Within MACE-MPA-0+D3(BJ) (machine-learned potential), PbZnSSe in P3m1 is found to have a mean atomic volume of 25.2 Å³ per atom. Sr3Ru2O7 in I4/mmm was studied in MACE-MPA-0 (machine-learned potential), where its mean atomic volume equals 13.5 Å³ per atom. In the lab, it shows a volume of 12.96 Å³/atom (diffraction). Within PBE, Al1 Ga1 O3 in No. 8 is found to have a min. Ga–1NN distance of 1.840 Å and a longest Ga bond length in the first coordination shell of 2.075 Å. Within PET-OMat-S (machine-learned potential), C4 Hf1 Mg1 Os2 in No. 99 is found to have a lowest q = 0 optical phonon frequency ν_opt (minus sign if imaginary) of 52.03 cm-1. Within PBEsol, Ni2GaSb in Pmn21 is found to have a cell parameter a of 3.632 Å, a cell parameter along the b axis of 5.541 Å, a unit-cell parameter c of 5.866 Å, a mass density of 8.689 g/cc, an average nearest-neighbour interatomic distance of 2.419 Å and a min. Ni–1NN distance of 2.381 Å. Within LDA, Cl1 Nb1 Sb1 in No. 160 is found to have a mean atomic volume of 22.1 Å³ per atom. Nb1 O4 V1 in No. 109 was studied in PET-OMat-S (machine-learned potential), where its mean atomic volume equals 11.6 Å³ per atom. Within LDA, Al10 Ta1 W1 in No. 149 (remark: doubtful) is found to have a D(E) averaged from about 0.4 eV below to about 0.4 eV above EF of 0.292 states/eV per atom. Within revTPSS, Nb2 O5 in No. 139 (remark: doubtful: it includes the strain energy of another functional's geometry) is found to have a heat of formation of -2.47 eV atom⁻¹. As measured, Nb2 O5 (phase not stated) has a formation enthalpy of -463.2 kcal/mol (298 K). InGa4AlP6 in Cm was studied in PET-OMat-S (machine-learned potential) (remark: without LO-TO splitting), where its highest phonon wavenumber at q = 0 (without LO–TO splitting) equals 409 cm-1. Within r2SCAN, Bi1 Pb1 in No. 12 (uniaxial strain ε = +1% along [100]) is found to have a D(E) averaged from about 0.2 eV below to about 0.2 eV above EF of 0.520 states/eV per atom. ordered CoNiSi₀.₅Ge₀.₅ in No. 156 was studied in PET-OMat-S (machine-learned potential) (remark: without LO-TO splitting), where its highest phonon wavenumber at q = 0 (without LO–TO splitting) equals 354 cm-1. SrTiO3 in P63/mmc (+3.6% biaxial strain in the (0001) plane) was studied in PBEsol, where its hole effective mass (harmonic mean over directions) equals 1.532 m0 and its mean in-plane stress (negative in compression) equals 10.06 GPa. Hf1 O4 Si1 in No. 15 was studied in PBEsol, where its mass density equals 4.034 g/cc, its average nearest-neighbour interatomic distance equals 1.725 Å, its cell parameter a equals 5.367 Å, its cell parameter along the b axis equals 16.64 Å, its unit-cell parameter c equals 5.421 Å and its β (conventional cell) equals 113.0 deg. Experimentally, Hf1 O4 Si1 (hafnon, zircon type, I41/amd) has a density of 7 g/cm³. Within PBEsol, ordered In₀.₅Ga₀.₅Se₀.₅Te₀.₅ in No. 8 is found to have a heat of formation of -0.32 eV atom⁻¹. Al1 Ga1 In1 P3 in No. 156 was studied in RPBE, where its mean atomic volume equals 23.2 Å³ per atom.